Computed values

| Compound | Symmetry | System | Theory | Remark | Average volume per atom [A^3/atom] | expt. |
|---|---|---|---|---|---|---|
| ScRe₆Sn₆ | P6/mmm, hexagonal | - | DFT (PBE) | - | 18.9 | - |
| LaLuTi₂O₆ | I-42m, tetragonal | - | SevenNet-l3i5 (machine-learned potential) | - | 11.9 | - |
| Li₄YNbN₄ | P2/m, monoclinic | - | PET-OMat-S (machine-learned potential) | - | 10.5 | - |
| Tl₄SnS₄ | P-43m, cubic | - | DFT (PBE) | - | 31.1 | Tl4SnS4 (P21/c): volume = 28.52 Å³/atom (293 K, diffraction) |
| HfZr2TiO8 | P-42m | -0.75% biaxial strain in the (001) plane | PET-OMat-S+D3(BJ) (machine-learned potential) | - | 10.8 | - |
| WSe3 | P4/ncc | - | PET-MAD-S 1.6+D3(BJ) (machine-learned potential) | doubtful: it relaxed to a cell whose proportions differ from the given one's by over 8% | 27.2 | - |
| CdMg₃Sn₂O₈ | Imm2, orthorhombic | - | DFT (PBEsol) | - | 12.2 | - |
| zinc-blende CdTe | F-43m | +2.4% uniaxial strain along [111] | DFT (PBE) | - | 36.3 | unstrained CdTe (F-43m): volume = 34.01 Å³/atom (diffraction) |
| Ru2CoPdSi8 | R3m | - | vdW-DF-C09 | - | 14.7 | - |
| antifluorite Li₂Te | Fm-3m, cubic | - | MS2 | - | 22.6 | volume = 22.93 Å³/atom (diffraction) |
| K₃LaBr₆ | Fm-3m, cubic | - | SevenNet-0 (machine-learned potential) | - | 44.3 | - |
| Ge₂Sn₉C | P3m1, trigonal | - | PET-MAD-S 1.6 (machine-learned potential) | - | 30.6 | - |
| CdSiAsCl | P3m1, trigonal | under an applied pressure of 2 GPa | vdW-DF-C09 | - | 24.1 | - |
| Cd2Zn3S3Se2 | R3m | - | r2SCAN meta-GGA | - | 23.1 | - |
| zinc-blende SiGe | - | - | PET-MAD-S 1.6 (machine-learned potential) | - | 21.4 | - |
| Mg₅LaY₄ | P4/mmm, tetragonal | - | DFT (PBE) | - | 28.2 | - |